First-principles data

crystal  space group  case  functional  remark  V/N [Å³/atom]  measured
Y4Sc3GaN8  P2/m  -  PBEsol  -  12.6  -
orthorhombic HfSnO4  Pmmn  -  MACE-MPA-0 (machine-learned potential)  -  11.5  -
tetragonal VO2 (vanadium dioxide)  I41/amd  -  PET-OMat-S (machine-learned potential)  -  11.4  VO2 (P21/c): volume 9.84 Å³/atom (diffraction)
rock-salt SnS  Fm-3m  -  LDA  -  23.1  volume 24.39 Å³/atom (diffraction)
WMoS3Se  P3m1  at 3 GPa  MACE-MPA-0+D3(BJ) (machine-learned potential)  -  17.6  -
monoclinic CaMgH4  P21/m  under biaxial strain of -2.25% in the (010) plane  PBE  -  10.4  -
LaOBiS2  P4/nmm  -  PET-MAD-S 1.6+D3(BJ) (machine-learned potential)  -  22.4  -
Cu3Au-type PaIr3  -  under biaxial strain of +2.4% in the (001) plane  optB86b-vdW  -  17.3  unstrained PaIr3 (Pm-3m): volume 16.57 Å³/atom (diffraction)
orthorhombic BaSnZr2O6  Pmm2  -  MACE-MPA-0 (machine-learned potential)  -  15.4  -
MnFeCo6  P4/mmm  -  MEAM (force field)  -  11.2  -
hexagonal AlCu  P-6m2  -  PBE  -  13.8  AlCu (C2/m): volume 14.03 Å³/atom (diffraction)
tetragonal KLaNb2O6  P4/mmm  -  SevenNet-l3i5 (machine-learned potential)  -  13.6  -
trigonal MgAl2CGe  P3m1  at a pressure of 3 GPa  BLYP  -  16.0  -
trigonal ordered W0.5Mo0.5Se1.5Te0.5  P3m1  -  PBE+D3(BJ)  -  20.8  -
rhombohedral TiHf3C3N  R3m  under biaxial strain of +1% in the (0001) plane  SevenNet-0 (machine-learned potential)  -  11.9  -
hexagonal diamond silicon  -  under biaxial strain of -2.25% in the (0001) plane  SCC-DFTB (tight binding)  -  19.7  unstrained Si (Fd-3m): volume 20.02 Å³/atom (300 K, diffraction)
cubic perovskite SrNbO3  -  under biaxial strain of +1.5% in the (110) plane  PBE  -  13.6  unstrained SrNbO3 (Pnma): volume 13.07 Å³/atom (diffraction)
Pb2HfTiO6  P4mm  +2% biaxial strain in the (001) plane  PET-OMat-S (machine-learned potential)  -  14.1  -
monoclinic Ga3PAs2  Cc  -  SevenNet-0 (machine-learned potential)  -  22.7  -
monoclinic ordered Sn0.2Ge0.8Te  Cm  under biaxial strain of +2.4% in the (001) plane  r2SCAN  -  29.7  -
Au4HfS4  I-42m  -  PBE  -  23.3  -
3R-MoSSe  R3m  -  GFN1-xTB (tight binding)  doubtful: it relaxed to a cell whose proportions differ from the given one's by over 8%  18.6  -
TiPt3SSe7  Pm  +1.6% uniaxial strain along [010]  r2SCAN+D3(BJ)  -  21.4  -
monoclinic ordered Ga0.25Al0.75As  P2/m  -  SevenNet-l3i5 (machine-learned potential)  -  18.9  -
tetragonal PbTiO3  P4mm  -  r2SCAN  -  12.9  volume 12.63 Å³/atom (diffraction)
Cu2WS2Se2  Fmm2  -  PBE+D3(BJ)  -  21.6  -
rhombohedral FeLa2BiO6  R-3  -  MACE-MPA-0 (machine-learned potential)  -  14.9  -
trigonal ordered HgS0.5Se0.5  P3m1  under biaxial strain of -2% in the (0001) plane  PBE  -  28.2  -
cubic cesium lead chloride  -  -  PBE  -  37.7  volume 35.22 Å³/atom (diffraction)
monoclinic Ag2In2Si  Cm  -  PET-OMAD-S (machine-learned potential)  -  19.6  -
hexagonal Cd4Ca4As3PCl4  P-6m2  -  PBE  -  28.9  -
monoclinic Na3V2FeO6  C2/m  -  PBE+U  -  11.0  -